Computed values

1. In2PdRh3Y2 (P3m1, #156): r²SCAN mean atomic volume 19.5 Å³ per atom
2. Mn2Sc5C7 (Cmmm, #65): r²SCAN mean atomic volume 11.8 Å³ per atom
3. GaZr2Si (P21/m, #11): r²SCAN mean atomic volume 18.4 Å³ per atom
4. Co3Pd (I4/mmm): r²SCAN mean atomic volume 12.0 Å³ per atom
5. AmTiSiO5 (Cc): r2SCAN+U mean atomic volume 12.2 Å³ per atom
6. GaAg3Br2F6 (C2/m, #12): r²SCAN mean atomic volume 16.4 Å³ per atom
7. Np2LiF8 (C2/m, #12): r2SCAN+U mean atomic volume 15.0 Å³ per atom
8. HgCeCsTe3 (Cmcm, #63): r2SCAN+rVV10 mean atomic volume 38.4 Å³ per atom
9. Cu2Ce2O2TeSe (P4mm, #99): r²SCAN mean atomic volume 18.9 Å³ per atom
10. Ta3AgS6 (P63/mcm, #193): r²SCAN mean atomic volume 19.8 Å³ per atom
11. Pd3Ag3Se8 (R-3m, #166): r²SCAN mean atomic volume 22.6 Å³ per atom
12. ZrNi15Zn4 (P4/mmm): r²SCAN mean atomic volume 11.4 Å³ per atom
13. GaTaTi2C2 (P63/mmc, #194): r²SCAN mean atomic volume 12.8 Å³ per atom
14. Li5SbO4 (P21/m, #11): r²SCAN mean atomic volume 11.1 Å³ per atom
15. WFeSr2O6 (P-1, #2): r2SCAN+U mean atomic volume 12.7 Å³ per atom; vs experiment: WFeSr2O6 (P21/c): volume 12.57 Å³/atom (diffraction)
16. Sr2La6Cu3IrO16 (C2/m): r²SCAN mean atomic volume 13.7 Å³ per atom